DFT results

Q: What does SevenNet-0 (machine-learned potential) give for AuCu2Sn3 (P63/mmc)?
A: The elastic constant C44 is 22.55 GPa, the Poisson's ratio (Hill average) is 0.402, the longitudinal speed of sound in a polycrystal is 3.278 km/s, the transverse speed of sound in a polycrystal is 1.325 km/s and the elastic Debye temperature is 162.8 K.

Q: What does SevenNet-l3i5+D3(BJ) (machine-learned potential) give for tetragonal ordered In0.8Ga0.2Sb (I-4, tetragonal)?
A: The elastic constant C44 is 16.00 GPa, the Poisson's ratio (Hill average) is 0.361, the Vickers hardness (empirical estimate) is 1.933 GPa, the longitudinal speed of sound in a polycrystal is 3.242 km/s, the transverse speed of sound in a polycrystal is 1.510 km/s and the elastic Debye temperature is 156.8 K.

Q: What does GGA-PBEsol give for Cu3NO3Se (R3c)?
A: The elastic constant C44 is 6.20 GPa.

Q: What does MACE-MPA-0 (machine-learned potential) give for trigonal Lu6O6SeS2 (P-31m, trigonal)?
A: The elastic constant C44 is 76.13 GPa, the Poisson's ratio (Hill average) is 0.249, the longitudinal speed of sound in a polycrystal is 4.915 km/s, the transverse speed of sound in a polycrystal is 2.840 km/s and the elastic Debye temperature is 375.6 K.

Task: estimate the EAM (force field) result for Pt5Au (P-62m).
Answer: elastic constant C44 35.11 GPa, Poisson's ratio (Hill average) 0.406, longitudinal speed of sound in a polycrystal 3.936 km/s, transverse speed of sound in a polycrystal 1.564 km/s and elastic Debye temperature 211.7 K

Q: What does EAM (force field) give for Co2Pt7 (P-31m)?
A: The elastic constant C44 is 69.49 GPa, the Poisson's ratio (Hill average) is 0.375, the longitudinal speed of sound in a polycrystal is 4.434 km/s, the transverse speed of sound in a polycrystal is 1.985 km/s and the elastic Debye temperature is 276.0 K.

Task: estimate the EAM (force field) result for trigonal CoAgAl (P3m1, trigonal).
Answer: elastic constant C44 35.88 GPa, Poisson's ratio (Hill average) 0.338, longitudinal speed of sound in a polycrystal 4.806 km/s, transverse speed of sound in a polycrystal 2.376 km/s and elastic Debye temperature 322.2 K

Q: What does MEAM (force field) give for MnFeCoNi (I-4m2)?
A: The elastic constant C44 is 84.08 GPa, the Poisson's ratio (Hill average) is 0.340, the longitudinal speed of sound in a polycrystal is 5.772 km/s, the transverse speed of sound in a polycrystal is 2.841 km/s and the elastic Debye temperature is 420.4 K.
When MnFeCoNi (Fm-3m) is measured, the Poisson's ratio is 0.22 (polycrystal).

Task: estimate the PET-OMAD-S (machine-learned potential) result for KNaZnCdSbAs (P3m1).
Answer: elastic constant C44 13.76 GPa, Poisson's ratio (Hill average) 0.216, longitudinal speed of sound in a polycrystal 3.558 km/s, transverse speed of sound in a polycrystal 2.141 km/s and elastic Debye temperature 234.8 K

Q: What does MACE-MPA-0 (machine-learned potential) give for Ti4W5 (I4/mmm)?
A: The elastic constant C44 is 52.52 GPa, the Poisson's ratio (Hill average) is 0.353, the longitudinal speed of sound in a polycrystal is 4.746 km/s, the transverse speed of sound in a polycrystal is 2.263 km/s and the elastic Debye temperature is 298.6 K.

Task: estimate the SevenNet-0 (machine-learned potential) result for tetragonal Ti3NbFe2 (P4/mmm, tetragonal).
Answer: elastic constant C44 27.00 GPa, Poisson's ratio (Hill average) 0.418, longitudinal speed of sound in a polycrystal 5.555 km/s, transverse speed of sound in a polycrystal 2.081 km/s and elastic Debye temperature 287.6 K

Task: estimate the PET-OMat-S (machine-learned potential) result for hexagonal HfCuPb (P63/mmc, hexagonal).
Answer: elastic constant C44 54.24 GPa, Poisson's ratio (Hill average) 0.337, longitudinal speed of sound in a polycrystal 3.428 km/s, transverse speed of sound in a polycrystal 1.699 km/s and elastic Debye temperature 210.9 K

Q: What does SevenNet-l3i5 (machine-learned potential) give for Hf3Zr3FeBi2 (P-62m)?
A: The elastic constant C44 is 41.76 GPa, the Poisson's ratio (Hill average) is 0.388, the longitudinal speed of sound in a polycrystal is 3.705 km/s, the transverse speed of sound in a polycrystal is 1.584 km/s and the elastic Debye temperature is 190.4 K.

Task: estimate the GGA-PBEsol result for Pd.
Answer: elastic constant C44 76.99 GPa, Poisson's ratio (Hill average) 0.381, longitudinal speed of sound in a polycrystal 4.762 km/s, transverse speed of sound in a polycrystal 2.085 km/s and elastic Debye temperature 287.2 K
In experiments on Pd (Fm-3m), the C44 is 71.2 GPa (0 K, adiabatic), the Poisson's ratio is 0.394 (fcc), the longitudinal speed of sound is 4.57 km/s (ultrasonic), the transverse speed of sound is 1900 m/s (fcc) and the Debye temperature is 274 K (compiled low-temperature limit).

Q: What does PET-OMat-S (machine-learned potential) give for LaNiRuSn2 (P4/nmm)?
A: The elastic constant C44 is 25.08 GPa, the Poisson's ratio (Hill average) is 0.355, the longitudinal speed of sound in a polycrystal is 4.093 km/s, the transverse speed of sound in a polycrystal is 1.943 km/s and the elastic Debye temperature is 234.6 K.

Q: What does PET-OMat-S (machine-learned potential) give for tetragonal Zr2HgSn (P4/mmm, tetragonal)?
A: The elastic constant C44 is 57.57 GPa, the Poisson's ratio (Hill average) is 0.350, the longitudinal speed of sound in a polycrystal is 3.888 km/s, the transverse speed of sound in a polycrystal is 1.865 km/s and the elastic Debye temperature is 223.2 K.

Task: estimate the r²SCAN result for hexagonal In5C3N (P63mc, hexagonal).
Answer: elastic constant C44 53.02 GPa, Poisson's ratio (Hill average) 0.289, longitudinal speed of sound in a polycrystal 5.199 km/s, transverse speed of sound in a polycrystal 2.831 km/s and elastic Debye temperature 367.4 K

Q: What does PET-OMat-S (machine-learned potential) give for Co3Zn2Al (I4/mmm)?
A: The elastic constant C44 is 126.4 GPa, the Poisson's ratio (Hill average) is 0.281, the longitudinal speed of sound in a polycrystal is 5.891 km/s, the transverse speed of sound in a polycrystal is 3.250 km/s and the elastic Debye temperature is 473.6 K.

Task: estimate the PET-MAD-S 1.6 (machine-learned potential) result for rhombohedral Ga6AlN6Sb (R3m, rhombohedral).
Answer: elastic constant C44 16.67 GPa and Poisson's ratio (Hill average) 0.317

Task: estimate the GGA-PBEsol result for zincblende MnN (F-43m, cubic).
Answer: elastic constant C44 12.27 GPa, Poisson's ratio (Hill average) 0.465, longitudinal speed of sound in a polycrystal 7.281 km/s, transverse speed of sound in a polycrystal 1.875 km/s and elastic Debye temperature 302.9 K

Task: estimate the PET-OMat-S (machine-learned potential) result for tetragonal BaMgPb (P4/nmm, tetragonal).
Answer: elastic constant C44 13.18 GPa, Poisson's ratio (Hill average) 0.226, longitudinal speed of sound in a polycrystal 2.857 km/s, transverse speed of sound in a polycrystal 1.700 km/s and elastic Debye temperature 171.3 K

Q: What does PET-MAD-S 1.6 (machine-learned potential) give for TiGeSe (P4/nmm)?
A: The elastic constant C44 is 68.65 GPa, the Poisson's ratio (Hill average) is 0.241, the longitudinal speed of sound in a polycrystal is 5.529 km/s, the transverse speed of sound in a polycrystal is 3.230 km/s and the elastic Debye temperature is 413.6 K.

Task: estimate the SevenNet-0 (machine-learned potential) result for trigonal ZnZrF6 (P-31c, trigonal).
Answer: elastic constant C44 33.30 GPa, Poisson's ratio (Hill average) 0.139, longitudinal speed of sound in a polycrystal 4.016 km/s, transverse speed of sound in a polycrystal 2.600 km/s and elastic Debye temperature 343.7 K

Q: What does PET-MAD-S 1.6 (machine-learned potential) give for tetragonal Fr2PdH4 (I4/mmm, tetragonal)?
A: The elastic constant C44 is 3.59 GPa, the Poisson's ratio (Hill average) is 0.357, the longitudinal speed of sound in a polycrystal is 1.778 km/s, the transverse speed of sound in a polycrystal is 0.839 km/s and the elastic Debye temperature is 93.53 K.